{"formula": "SnGeO4", "sg": "No. 14", "xc": "PBEsol", "a-axis length [Å]": 5.475, "b-axis length [Å]": 4.633, "c-axis lattice parameter [Å]": 5.482, "ρ_calc [g/cm^3]": 6.584, "nearest-neighbor distance averaged over all atoms [Å]": 1.922, "conventional unit-cell parameter β [deg]": 112.1}
{"formula": "Li4NiHg2Sn", "sg": "No. 160", "case": "Cu substituting for Ni (Cu_Ni), 1 in 4", "xc": "PBEsol", "a-axis length [Å]": 4.470, "c-axis lattice parameter [Å]": 22.46, "⟨d⟩ from the doped site to its 8 NNs [Å]": 2.699, "volume change per atom [%]": 0.684}
{"formula": "Al2PAs", "sg": "No. 160", "case": "Cd substituting for Al (Cd_Al) (next to 3 As and 1 P), 1 in 14", "xc": "PBEsol", "a-axis length [Å]": 3.941, "c-axis lattice parameter [Å]": 19.58, "⟨d⟩ from the doped site to its 4 NNs [Å]": 2.556, "volume change per atom [%]": 1.102}
{"formula": "In4Se3S", "sg": "No. 156", "xc": "PBE+D3(BJ)", "a-axis length [Å]": 3.996, "c-axis lattice parameter [Å]": 16.43}
{"formula": "GaAlP2", "sg": "Pm", "xc": "PBEsol", "a-axis length [Å]": 7.720, "b-axis length [Å]": 3.860, "c-axis lattice parameter [Å]": 10.89, "conventional unit-cell parameter β [deg]": 90.00}
{"formula": "HfZr3O8", "sg": "No. 25", "case": "Sc substituting for Zr (Sc_Zr) (site 2 of 2), 1 in 6", "xc": "PBE", "a-axis length [Å]": 3.624, "b-axis length [Å]": 7.268, "c-axis lattice parameter [Å]": 5.223, "⟨d⟩ from the doped site to its 4 NNs [Å]": 2.104, "volume change per atom [%]": -0.046}
{"formula": "CaF2", "sg": "Fm-3m", "case": "O substituting for F, 1 in 16", "xc": "PBEsol", "a-axis length [Å]": 5.429, "⟨d⟩ from the doped site to its 4 NNs [Å]": 2.363, "volume change per atom [%]": 0.508}
{"formula": "Cd2SeTe", "sg": "P-4m2", "case": "As substituting for Se, 1 in 8", "xc": "PBE", "a-axis length [Å]": 4.530, "c-axis lattice parameter [Å]": 6.399, "⟨d⟩ from the doped site to its 4 NNs [Å]": 2.628, "volume change per atom [%]": -0.291}
{"formula": "In2GaAl2P5", "sg": "No. 8", "xc": "r²SCAN", "a-axis length [Å]": 6.903, "b-axis length [Å]": 3.986, "c-axis lattice parameter [Å]": 16.46}
{"formula": "Au", "xc": "PBE", "a-axis length [Å]": 4.155, "experiment": "a = 4.07 Å (fcc, 298 K)"}
{"formula": "InGaSb2", "sg": "No. 8", "case": "Te substituting for Sb (Te_Sb) (site 3 of 6), 8.33% Te", "xc": "r²SCAN", "a-axis length [Å]": 23.46, "b-axis length [Å]": 4.528, "c-axis lattice parameter [Å]": 7.816, "⟨d⟩ from the doped site to its 4 NNs [Å]": 2.852, "volume change per atom [%]": 1.669}
{"formula": "Hf2GeSiO8", "sg": "I-4m2", "xc": "PBEsol", "a-axis length [Å]": 6.633, "c-axis lattice parameter [Å]": 6.105}
{"formula": "diamond cubic Si", "sg": "Fd-3m", "case": "Ge substituting for Si, 1 in 54", "xc": "r²SCAN", "a-axis length [Å]": 5.445, "⟨d⟩ from the doped site to its 4 NNs [Å]": 2.389, "volume change per atom [%]": 0.202}
{"formula": "monoclinic CaC2-II", "xc": "PBEsol", "a-axis length [Å]": 6.517, "b-axis length [Å]": 4.076, "c-axis lattice parameter [Å]": 7.293, "ρ_calc [g/cm^3]": 2.286, "nearest-neighbor distance averaged over all atoms [Å]": 1.686, "conventional unit-cell parameter β [deg]": 106.0, "experiment": "a = 6.6, b = 4.19, c = 7.31 Å (83 K, on the paper's own axes), density 2.17 g/cm³ (II, X-ray density)"}
{"formula": "TiSnS4", "sg": "No. 156", "case": "Sb substituting for Sn (Sb_Sn), 1 in 4", "xc": "PBE+D3(BJ)", "a-axis length [Å]": 3.534, "c-axis lattice parameter [Å]": 11.44, "⟨d⟩ from the doped site to its 6 NNs [Å]": 2.577, "volume change per atom [%]": -0.224}
{"formula": "HfTiSi4", "sg": "Amm2", "case": "Ga substituting for Si (site 3 of 4), 12.5% Ga", "xc": "PBEsol", "a-axis length [Å]": 3.608, "b-axis length [Å]": 3.611, "c-axis lattice parameter [Å]": 13.88, "⟨d⟩ from the doped site to its 8 NNs [Å]": 2.658, "volume change per atom [%]": 0.966}
{"formula": "Cd3Hg3Se2Te4", "sg": "No. 156", "case": "In substituting for Cd (In_Cd) (next to 3 Se and 1 Te), 1 in 9", "xc": "PBEsol", "a-axis length [Å]": 4.526, "c-axis lattice parameter [Å]": 22.02, "⟨d⟩ from the doped site to its 4 NNs [Å]": 2.786, "volume change per atom [%]": 0.818}
{"formula": "InGaAl2O6", "sg": "No. 8", "case": "Cd substituting for Al (Cd_Al) (6-fold site), 1 in 6", "xc": "PBE", "a-axis length [Å]": 12.85, "b-axis length [Å]": 3.162, "c-axis lattice parameter [Å]": 5.911, "⟨d⟩ from the doped site to its 6 NNs [Å]": 2.301, "volume change per atom [%]": 4.921}
{"formula": "In3P2As", "sg": "No. 156", "case": "Cd substituting for In (Cd_In) (next to 3 As and 1 P), 1 in 12", "xc": "PBE", "a-axis length [Å]": 4.239, "⟨d⟩ from the doped site to its 4 NNs [Å]": 2.613, "volume change per atom [%]": -0.322}
{"formula": "ScCu3In2O6", "sg": "C2/m", "xc": "PBEsol", "a-axis length [Å]": 5.684, "b-axis length [Å]": 9.848, "c-axis lattice parameter [Å]": 6.038, "ρ_calc [g/cm^3]": 5.806, "nearest-neighbor distance averaged over all atoms [Å]": 1.907, "conventional unit-cell parameter β [deg]": 108.2}
{"formula": "HfZrCrN3", "sg": "No. 156", "xc": "PBE", "a-axis length [Å]": 3.174, "c-axis lattice parameter [Å]": 7.452}
{"formula": "BaCuO2", "sg": "No. 63", "case": "N substituting for O (N_O) (6-fold site), 6.25% N", "xc": "r²SCAN", "a-axis length [Å]": 3.998, "b-axis length [Å]": 16.51, "c-axis lattice parameter [Å]": 4.016, "average distance from the dopant site to its nearest neighbor [Å]": 1.849, "volume change per atom [%]": 0.535}
{"formula": "HfTiSi2", "sg": "No. 31", "xc": "PBEsol", "a-axis length [Å]": 3.694, "b-axis length [Å]": 6.650, "c-axis lattice parameter [Å]": 5.107, "ρ_calc [g/cm^3]": 7.480, "nearest-neighbor distance averaged over all atoms [Å]": 2.517, "shortest interatomic distance [Å]": 2.424}
{"formula": "PbPTe3", "case": "free-standing 2D crystal", "xc": "r²SCAN", "a-axis length [Å]": 7.465, "separation of the outermost nuclei along the surface normal [Å]": 3.749}
{"formula": "Zr2SiGe", "sg": "Pmn21", "xc": "PBEsol", "a-axis length [Å]": 3.828, "b-axis length [Å]": 6.987, "c-axis lattice parameter [Å]": 5.320, "ρ_calc [g/cm^3]": 6.609, "nearest-neighbor distance averaged over all atoms [Å]": 2.632, "shortest interatomic distance [Å]": 2.544}
{"formula": "HfTiGe2O8", "sg": "No. 119", "case": "Ga substituting for Ge (Ga_Ge) (site 1 of 2), 1 in 4", "xc": "PBE", "a-axis length [Å]": 6.547, "c-axis lattice parameter [Å]": 6.385, "⟨d⟩ from the doped site to its 4 NNs [Å]": 1.857, "volume change per atom [%]": 0.997}
{"formula": "Si5GeN8", "sg": "No. 9", "xc": "PBE", "a-axis length [Å]": 7.865, "b-axis length [Å]": 13.67, "c-axis lattice parameter [Å]": 5.719, "conventional unit-cell parameter β [deg]": 90.62}
{"formula": "GeSiO4", "sg": "No. 18", "case": "Al substituting for Ge (Al_Ge), 1 in 4", "xc": "PBE", "a-axis length [Å]": 4.209, "b-axis length [Å]": 4.681, "c-axis lattice parameter [Å]": 5.270, "⟨d⟩ from the doped site to its 6 NNs [Å]": 1.903, "volume change per atom [%]": -0.418}
{"formula": "Pd4Se", "sg": "No. 114", "xc": "r²SCAN", "a-axis length [Å]": 5.276, "c-axis lattice parameter [Å]": 5.701, "ρ_calc [g/cm^3]": 10.56, "nearest-neighbor distance averaged over all atoms [Å]": 2.471, "shortest interatomic distance [Å]": 2.471, "experiment": "a = 5.234, c = 5.647 Å (tetragonal), density 10.74 g/cm³ (pycnometry)"}
{"formula": "CuPt-ordered GaAlAs2", "xc": "PBEsol", "a-axis length [Å]": 4.008, "c-axis lattice parameter [Å]": 19.63}
{"formula": "ZrTiO4", "sg": "Pc", "xc": "PBEsol", "a-axis length [Å]": 4.946, "b-axis length [Å]": 4.947, "c-axis lattice parameter [Å]": 5.332, "ρ_calc [g/cm^3]": 5.202, "nearest-neighbor distance averaged over all atoms [Å]": 1.913, "conventional unit-cell parameter β [deg]": 96.41, "experiment": "ZrTiO4 (orthorhombic, Pbcn): density 5.15 g/cm³ (theoretical density from unit cell)"}
{"formula": "TaCo3", "sg": "No. 166", "xc": "PBEsol", "a-axis length [Å]": 5.089, "c-axis lattice parameter [Å]": 18.50, "ρ_calc [g/cm^3]": 12.88, "nearest-neighbor distance averaged over all atoms [Å]": 2.457, "shortest interatomic distance [Å]": 2.400, "experiment": "a = 5.186, c = 18.87 Å (diffraction); TaCo3 (α, Cu3Au type, Pm-3m): density 12.25 g/cm³ (X-ray density, metastable phase, X-ray diffraction)"}